* Ba3 In2 O6 (I4/mmm), (101) slab, t<sub>film</sub> = 12.3 Å: GGA-PBEsol E<sub>vac</sub> − E<sub>CBM</sub> 3.51 eV
* PdNiGe2 (P21/m), (010) surface, 7.1 Å film: GGA-PBE E<sub>surf</sub> 1.22 J/m^2
* tetragonal silicon(IV) sulfide, (110) slab, t<sub>film</sub> = 13.3 Å: PBE0@PBE calculated E<sub>gap</sub> 4.26 eV
* Ge3 N8 Si3 (Pm): r²SCAN mixing enthalpy with respect to P63/m Si<sub>3</sub>N<sub>4</sub> and P63/m Ge<sub>3</sub>N<sub>4</sub> 14.17 meV per atom
* Al2 As4 Ga3 In1 N2 (Cm): GGA-PBE hole eff. mass (directional harmonic avg.) 0.495 m_e
* Zr2Te3Se, sheet: GGA-PBEsol average distance from each atom to its closest neighbor 2.795 angstrom, thickness between the outermost atoms 3.658 angstrom, a-axis length 7.710 angstrom, mean nearest-neighbour (NN) distance of tellurium for a coordination number of 3 2.881 angstrom, mean nearest-neighbour (NN) distance of selenium for a coordination number of 3 2.677 angstrom
* Ru2 Ti1 W1 (P4/mmm), (110) slab, t<sub>film</sub> = 8.4 Å: r²SCAN work function 4.68 eV
* Cd1 Cl4 Zn1 (C2/m): PBE+D3(BJ) bulk modulus B 23 GPa
* Fe1 La1 Si1 (P4/nmm): PW91 (remark: doubtful: it includes the strain energy of another functional's geometry) enthalpy of formation -0.50 eV atom⁻¹
* Mo1 N2 Ta1 (P-3m1): GGA-PBEsol enthalpy of formation -0.89 eV atom⁻¹
* Nb4As3P (Cm): rev-vdW-DF2 density of states within about 0.4 eV of the Fermi energy 0.285 states/eV per atom
* Mg1 O2 Zn1 (Cmmm), (100) slab, t<sub>film</sub> = 11.6 Å: GGA-PBE work function 5.31 eV
* Sn3PbS4 (Pm-3m): LDA average volume per atom 23.4 Å³ per atom
* Mo1 Te4 W1 (Pm), atomically thin sheet, 1 ML: PBE+D3(BJ) enthalpy of formation -0.04 eV atom⁻¹
* Br1 Cl2 Na3 (P-6m2): PBE+D3(BJ) electron band mass 0.39 m_e
* hafnium(IV) silicate (Cmmm), (010) slab, t<sub>film</sub> = 13.0 Å: r²SCANh calculated E<sub>g</sub> (direct) 3.002 eV
* Co3 Ni4 Pt1 (P4/mmm), Cu incorporated on the Ni sublattice (CuNi) (next to 4 Co, 4 Ni and 4 Pt), 25% Cu doping: GGA-PBE density of states within about 0.4 eV of the Fermi energy 1.217 states/eV per atom, spin polarization ratio near the Fermi energy -65.41 %, total spin moment per cell 7.316 Bohr magnetons, highest spin moment of any atom 1.799 Bohr magnetons
* Ni1 Pd1 (R-3m), (11-20) slab, t<sub>film</sub> = 4.0 Å: LDA E<sub>surf</sub> 2.60 J/m^2
* Ge1 Ni1 Pt1 Si1 (Pmn2<sub>1</sub>), (100) slab, t<sub>film</sub> = 3.6 Å: WC (remark: doubtful: it includes the strain energy of another functional's geometry) E<sub>surf</sub> 1.52 J/m^2
* N2 O1 Ti2 Zr1 (I4mm), (110) slab, t<sub>film</sub> = 6.6 Å: r²SCAN E<sub>surf</sub> 1.32 J/m^2
* Mo1 O9 W2 (P-3m1): PET-OMAD-S (machine-learned potential) (remark: doubtful: the cell and its end members may not have kept one structure) mixing enthalpy with respect to Pm-3m WO<sub>3</sub> and Pm-3m MoO<sub>3</sub> 1.285 meV per atom
* Cu2 Sc1 Zr1 (P4/mmm), neutral vacancy on the Sc sublattice (VSc), vs. pure elements, 32 atoms/cell: GGA-PBEsol formation enthalpy 2.27 eV
* β-quartz GeO2 (P6222): GGA-PBEsol relative permittivity ε<sub>r</sub> (electronic contribution, averaged over directions) 2.776, long-wavelength refractive index n<sub>∞</sub> averaged over polarisation directions 1.666, refractive index difference n<sub>e</sub> − n<sub>o</sub> 0.011 [lab value: GeO2 (P42/mnm): electronic permittivity = 4.1 (in the basal plane); GeO2 (hexagonal, P3121): size of the birefringence = 0.04; GeO2 (quartz, P3121): refractive index = 1.735]
* Sb2 Se2 Te1 (R3m), atomically thin sheet, N = 2 layers: r²SCAN+D4 (remark: doubtful) valence band maximum below the vacuum level 4.62 eV
* Co1 Fe1 Pd1 (I4mm): PET-OMat-S (machine-learned potential) (remark: doubtful: it relaxed to a cell whose proportions differ from the given one's by over 8%) average volume per atom 13.0 Å³ per atom
* wurtzite-derived magnesium germanium nitride, C incorporated on the N sublattice (CN) (site 2 of 2), 6.25% C doping: LDA total spin moment per cell 1 Bohr magnetons, highest spin moment of any atom 0.333 Bohr magnetons
* Al4 As1 Sb3 (Cm): TPSS (remark: doubtful: it includes the strain energy of another functional's geometry) enthalpy of formation -0.20 eV atom⁻¹
* Ca1 F4 Mg1 (P4/mmm): PET-MAD-S 1.6 (machine-learned potential) mixing enthalpy with respect to Fm-3m CaF<sub>2</sub> and Fm-3m MgF<sub>2</sub> 44.55 meV per atom
* melonite (nickel ditelluride), (11-20) slab, t<sub>film</sub> = 5.8 Å: r²SCAN work function 4.84 eV [lab value: NiTe2 (P-3m1): work function = 4.5 eV (single crystal, (0001) face, 300 K, low-energy cutoff in two-photon photoemission)]
* stannic sulfide (I-42d), (110) slab, t<sub>film</sub> = 13.0 Å: GGA-PBE E<sub>surf</sub> 0.49 J/m^2
* N6 Nb3 Ta2 Zr1 (Amm2), O incorporated on the N sublattice (ON) (next to 3 Nb, 2 Ta and 1 Zr), 16.7% O doping: LAK density of states within about 0.4 eV of the Fermi energy 0.171 states/eV per atom
* iron monoaluminide (Pm-3m): MS2 total magnetic moment per atom 0.28 μB/atom